| compound | space group | system | functional | remark | total magnetic moment per atom [μB/atom] | measured |
|---|---|---|---|---|---|---|
| cobalt chromite | F-43m, #216 | -2.25% (111) biaxial strain, out-of-plane dimension fixed | DFT (PBE) | - | 0.86 | unstrained CoCr2O4 (normal cubic spinel, Fd-3m): saturation moment per atom = 0.01143 μB (single crystal, magnetometry) |
| NaGdCl4 | P-1, #2 | - | PBE+U | - | 1.17 | - |
| Fe6AlSbN2 | I-42m, #121 | with the lattice vectors of Fe6AlAsN2 | DFT (PBEsol) | doubtful: the cell's symmetry or starting geometry may have kept it from a lower structure | 0.16 | - |
| CaTi2Sn2 | P4/nmm | - | DFT (PBEsol) | doubtful | 0.38 | - |
| VSnTe4 | P2/m, #10 | sheared by +2.25% between the [100] and [010] axes | HSEsol | - | 0.00 | - |
| FeCoPdCu | Pmmm | - | vdW-DF-cx | - | 1.22 | - |
| FePt4Co3 | P-4m2, #115 | - | DFT (PBEsol) | - | 1.14 | - |
| CrFeZnAl | P4mm, #99 | - | DFT (PBE) | - | 1.23 | - |
| A-type gadolinium oxide | - | - | PW91 | - | 2.80 | - |
| CoNiO2 | R-3m, #166 | - | DFT-LDA | - | 0.25 | - |
| A-site-ordered perovskite calcium copper ruthenate | - | - | DFT (PBEsol) | - | 0.00 | - |
| Pb2CoZnS4 | P4/mmm, #123 | - | PBE+U | doubtful | 0.14 | - |
| chromium ditelluride | - | nanosheet, uniaxial ΔL/L0 = +4% along the in-plane direction orthogonal to a shortest lattice vector | DFT (PBE) | - | 0.82 | - |
| MnCo6 | Cmcm | - | MS2 | - | 1.55 | - |
| Na3AgCr2O6 | P6322 | - | PBE+U | - | 0.33 | - |
| TiVP2S6 | - | sheet | DFT-LDA | - | 0.10 | - |